1. AgTiZr [I4mm]: DFT-r2SCAN (remark: without LO-TO splitting) highest-frequency Γ mode without LO–TO splitting 250 cm-1
2. Mo₂C (dimolybdenum carbide) [R3̄m]: PET-OMAD-S (machine-learned potential) (remark: without LO-TO splitting) highest-frequency Γ mode without LO–TO splitting 671 cm-1
3. AlRbTe₂ [C2/c]: DFT-PBEsol (remark: without LO-TO splitting) highest-frequency Γ mode without LO–TO splitting 352 cm-1
4. B5P3Sb2 [R3m]: DFT-r2SCAN (remark: without LO-TO splitting) highest-frequency Γ mode without LO–TO splitting 794 cm-1
5. beta-Sn [I41/amd], +0.5% uniaxial strain along [001]: PET-MAD-S 1.6 (machine-learned potential) (remark: without LO-TO splitting) highest-frequency Γ mode without LO–TO splitting 116 cm-1; vs experiment: unstrained Sn (β-Sn, I41/amd): highest zone-centre phonon = 132.5 cm⁻¹ (Γ5 mode, neutron scattering)
6. Ti₆O [P3̄1m], ε_[112̄0] = +1%, uniaxial: DFT-r2SCAN (remark: without LO-TO splitting) highest-frequency Γ mode without LO–TO splitting 502 cm-1
7. 9R-barium ruthenate [R3̄m]: DFT-r2SCAN (remark: without LO-TO splitting) highest-frequency Γ mode without LO–TO splitting 645 cm-1; vs experiment: highest zone-centre phonon = 625 cm⁻¹ (9-layer polytype, single crystal, 300 K, Raman scattering)
8. YFI₂ [P6₃/mmc]: vdW-DF (remark: without LO-TO splitting) highest-frequency Γ mode without LO–TO splitting 279 cm-1
9. K₂SeSO₅ [P1]: MACE-MPA-0 (machine-learned potential) (remark: without LO-TO splitting) highest-frequency Γ mode without LO–TO splitting 1034 cm-1
10. PtBaRb₂O₄ [I4̄m2]: DFT-r2SCAN (remark: without LO-TO splitting) highest-frequency Γ mode without LO–TO splitting 697 cm-1
11. GaCuCl₄ [I4̄]: DFT-PBEsol (remark: without LO-TO splitting) highest-frequency Γ mode without LO–TO splitting 351 cm-1
12. AgLiHgSiS4 [I-4]: DFT-PBEsol (remark: without LO-TO splitting) highest-frequency Γ mode without LO–TO splitting 513 cm-1